trigonal Cl1 Li1 O6 Pt1 (P312) / PET-OMAD-S (machine-learned potential) / bulk modulus: 81 GPa
tetragonal Ca1 O7 Sr2 Ti2 (I4mm), +0.75% axial strain in the [001] direction / GGA-PBE / lattice constant a: 3.913 Å / lattice constant c: 20.30 Å / density: 4.519 g/cm³ / mean distance to the nearest neighbour: 2.101 Å / shortest distance from Ca to its first shell of neighbours: 2.394 Å / longest distance from Ca to its first shell of neighbours: 2.776 Å
monoclinic O7 P2 V1 (P2₁/c), (001) plane strained biaxially by -2.4% / PET-OMat-S (machine-learned potential) / volume: 13 Å³/atom [measured: unstrained O7 P2 V1 (P21): volume 12.38 Å³/atom (diffraction)]
cubic ZrO₂ / DFT-LDA / theoretical band gap: 3.4 eV [measured: band gap 5.8 eV (cubic fluorite, indirect)]
GaAl2 (P-3m1) / r²SCAN / volume: 16 Å³/atom
trigonal ordered Hg₀.₂₅Zn₀.₇₅S (P3m1), (0001) plane strained biaxially by -1.5% / PW91 / electron effective mass: 0.12 m_e
tetragonal Co1 Fe3 Ni1 Pt1 (P4mm), +1% biaxial (001) strain at constant perpendicular cell length / GGA-PBEsol / magnetic moment: 1.8 μB/atom
tetragonal Ni (I4/mmm) / DFT-LDA / volume: 10 Å³/atom [measured: Ni (Fm-3m): volume 10.94 Å³/atom (293 K, diffraction)]
SiO2 (Ima2), +0.75% uniaxial strain along [100] / Tersoff (force field) / energy relative to the unstrained cell: 0.131 meV/atom / uniaxial stress, positive in tension: 0.317 GPa
rutile GeO2 (P42/mnm), -2.4% uniaxial strain along [001] / rSCAN / volume: 9 Å³/atom [measured: unstrained GeO2 (P42/mnm): volume 9.22 Å³/atom (diffraction)]
hexagonal Ga1 O3 Sc1 (P6₃/mmc), (0001) plane strained biaxially by +2% / GGA-PBE / hole mass (harmonic mean over directions): 1.060 m_e / energy relative to the unstrained cell: 8.529 meV/atom / mean in-plane stress, positive in tension: 5.821 GPa
InPNi2O6 (R3) / GGA-PBEsol / largest spin moment on one atom: 1.394 μB / hole mass (harmonic mean over directions): 2.909 m_e
VRuSi (F-43m) / r²SCAN / density of states within about 0.2 eV of the Fermi level: 1.433 states/eV per atom / mean Fermi velocity: 2.395 10⁵ m/s
orthorhombic O7 Ti2 V2 (Ima2) / PBE+U / volume: 12 Å³/atom
monoclinic C3 Ge2 Si5 (Cm), +1.2% axial strain in the [001] direction / PBE+D3 / theoretical band gap: 0.0 eV
trigonal Se4 Sn1 Ti1 (P3m1) / r2SCAN+rVV10 / bulk modulus: 35 GPa